## Li₂TaNbO₆ (lithium tantalum niobium oxide) (R3, #146), neutral Li vacancy defect (Vac_Li) (site 1 of 2), periodic cell with 40 atoms
PBEsol results
total spin moment ms of the cell: 1 μ_B
largest local spin magnetic moment μ_spin: 0.113 μ_B

## L12 FeNi₃ (Pm3̄m, #221)
EAM (force field) results
remark: doubtful: the cell and its end members may not have kept one structure
enthalpy of mixing ΔH_mix with respect to pure Fm3̄m iron and Fm3̄m nickel: -102.6 meV per atom

## Ta, (110)-oriented film, approx. thickness 9 Å, Mo instead of the outermost Ta
PBE results
average nearest-neighbor distance: 2.660 Å
out-of-plane distance between the outermost atoms: 6.545 Å
first-neighbor distance from a substitutional site to the film's host atoms: 2.660 Å

## SnSi₅C₆ (Cm, #8)
r2SCAN results
atomic volume: 11.2 Å³/atom

## matlockite-type BaFCl(100) surface (P4/nmm, #129), 6.6 Å slab
HSE06@PBE results
E_vac − E_VBM: 7.02 eV

## BiSbSeTe₂, P on the Se site (P_Se) in a sheet, substituted fraction x = 1/4
PBE results
a-axis length: 4.240 Å
unit-cell parameter b: 7.430 Å
out-of-plane distance between the outermost atoms: 7.206 Å
mean dopant-site bond length (CN = 6): 2.977 Å
ΔA_atom/A_atom: -0.989 %

## Na₄GeO₃ (Cc, #9)
SevenNet-0 (machine-learned potential) results
atomic volume: 15.6 Å³/atom

## TiReGe (titanium rhenium germanide) (P31m, #157), neutral Ge antisite on the Ti site (Ge_Ti), 27-atom supercell, referenced to the pure elements
rSCAN results
remark: doubtful: it includes the strain energy of another functional's geometry
formation energy E_f: 3.82 eV

## MgGeO₂ (Pnma, #62)
GLLB-SC results
calculated bandgap energy: 2.33 eV

## Zr₃CN (R3c, #161), P on the N site (P_N), substituted fraction x = 1/6
PBE results
mean density of states in a window of roughly ±0.4 eV centred on EF: 0.612 states/eV per atom

## CdZn₃O₄ (cadmium zinc oxide) (Amm2, #38)
PBEsol results
atomic volume: 13.5 Å³/atom

## NbMo₂CN₂ (P3m1, #156)
r2SCAN results
mean density of states in a window of roughly ±0.2 eV centred on EF: 0.322 states/eV per atom

## Sn₄S₅TeSe₂ (Pm, #6)
PBE+D3(BJ) results
ρ: 5.193 g/cm3
average nearest-neighbor distance: 2.639 Å
a-axis length: 6.543 Å
unit-cell parameter b: 3.719 Å
c-axis length: 12.10 Å
angle β between the conventional lattice vectors a and c: 90.29 °

## rocksalt ScN(001) surface, 20.3 Å slab
PBE0 results
E_vac − E_VBM: 4.49 eV

## NiCoSi₄ (nickel cobalt silicide) (R3̄m, #166), (112̄0) facet, 5.7 Å slab
PBE results
calculated bandgap energy: 0.00 eV

## PdNiGe (palladium nickel germanide) (Amm2, #38)
r2SCAN results
mean density of states in a window of roughly ±0.2 eV centred on EF: 0.265 states/eV per atom

## AlBNSb(112̄0) surface (P3m1, #156), 5.1 Å slab
vdW-DF-cx results
electron affinity: 4.49 eV

## Sc2InGaO6 (R3), neutral Sc vacancy (site 1 of 2), 40-atom cell
PBEsol results
calculated widest gap in the density of states around EF: 3.105 eV
calculated highest occupied to lowest unoccupied eigenvalue gap: 0.000 eV

## MgS (magnesium sulfide) (P6₃mc, #186), (101̄0) facet, 7.0 Å slab
PBEsol results
E_vac − E_VBM: 6.64 eV

## Zn2GeP2Cl2 (C2)
PBE+D3(BJ) results
a-axis length: 7.605 Å
unit-cell parameter b: 10.58 Å
c-axis length: 5.351 Å
ρ: 3.586 g/cm3
average nearest-neighbor distance: 2.315 Å
angle β between the conventional lattice vectors a and c: 133.7 °

## MoRe₃S₄Te₄ (R3m, #160), neutral Mo antisite on the Te site (Mo_Te) (next to 3 Re), 48-atom supercell, referenced to the pure elements
PET-OMAD-S (machine-learned potential) results
formation energy E_f: 3.28 eV

## Si₄Ge₃C (P4̄3m, #215), neutral Ge antisite on the C site (Ge_C), 64-atom supercell, referenced to the pure elements
PBEsol results
formation energy E_f: -1.56 eV

## B20 RuGe (P2₁3, #198)
TPSS results
remark: doubtful: it includes the strain energy of another functional's geometry
formation energy per atom: -0.33 eV atom⁻¹

## InAlPSb (R3m, #160), neutral Sb antisite on the P site (Sb_P), periodic cell with 28 atoms
AM05 results
mean density of states in a window of roughly ±0.4 eV centred on EF: 0.395 states/eV per atom

## α-cristobalite SiO₂
PBE results
atomic volume: 15.3 Å³/atom
lab value: volume = 14.40 Å³/atom (338 K, diffraction)

## Cd5S3SeTe (R3m)
Stillinger-Weber (force field) results
bulk modulus B: 55 GPa

## WMoSe₂Te₂ (P3m1, #156), As on the Te site (As_Te) (next to 3 W), substituted fraction x = 1/8
LDA results
calculated widest gap in the density of states around EF: 0.400 eV
calculated highest occupied to lowest unoccupied eigenvalue gap: 0.000 eV

## RhCo, (100) film, about 8 Å thick ({0001} on the underlying hexagonal axes), with Al for the outermost Co
PBE results
mean density of states in a window of roughly ±0.2 eV centred on EF: 1.092 states/eV per atom
spin polarization near EF: -26.29 %
largest local spin magnetic moment μ_spin: 1.708 μ_B

## FeCo3Pd2 (P3m1)
PET-OMat-S (machine-learned potential) results
Voigt–Reuss–Hill shear modulus: 59.74 GPa
modulus of elasticity (Hill average): 159.1 GPa
c11: 258.2 GPa
c12: 124.2 GPa
c13: 93.93 GPa
c33: 273.7 GPa

## xenotime YPO₄ (I4₁/amd, #141), neutral P vacancy defect (Vac_P), periodic cell with 36 atoms
LDA results
total spin moment ms of the cell: 5 μ_B
largest local spin magnetic moment μ_spin: 1.332 μ_B

## zincblende GaP(110) surface, 15.6 Å slab
MS2 results
remark: doubtful: it includes the strain energy of another functional's geometry
E_surf: 0.88 J/m^2
lab value: surface energy = 1.9 J/m² (zinc-blende, (110) face)

## SnSiGe₂ (Pmm2, #25), neutral Si antisite on the Ge site (Si_Ge) (next to 2 Ge and 2 Si), 32-atom supercell, referenced to the pure elements
PET-OMAD-S (machine-learned potential) results
formation energy E_f: 0.06 eV